cubic perovskite CsMgF3, under biaxial strain of +2.4% in the (001) plane | HSE06@PBE | calculated electronic band gap 8.90 eV
rhombohedral MgAl4 (R-3m, rhombohedral) | PBE+D3(BJ) | calculated electronic band gap 0.00 eV
tetragonal SrTiO3, under biaxial strain of +1.5% in the (001) plane | GGA-PBEsol | calculated electronic band gap 1.79 eV [expt.: unstrained SrTiO3 (perovskite, I4/mcm): band gap 3.22 eV (single crystal, 8 K, photoluminescence)]
orthorhombic ScGa2N3 (Imm2, orthorhombic) | HSE | calculated electronic band gap 3.68 eV
orthorhombic Pb2ZrTiO6 (Pmm2, orthorhombic), under biaxial strain of +1.5% in the (010) plane | r²SCAN | calculated electronic band gap 2.72 eV
orthorhombic Cu5NiSn2 (Pmm2, orthorhombic) | DFT-LDA | calculated electronic band gap 0.00 eV
scheelite-type HfGeO4, shear strain of +2.25% between the [100] and [001] directions | HSE06@PBE | calculated electronic band gap 6.25 eV
orthorhombic HfSi3O8 (Fmm2, orthorhombic) | HSE06@PBE | calculated electronic band gap 6.51 eV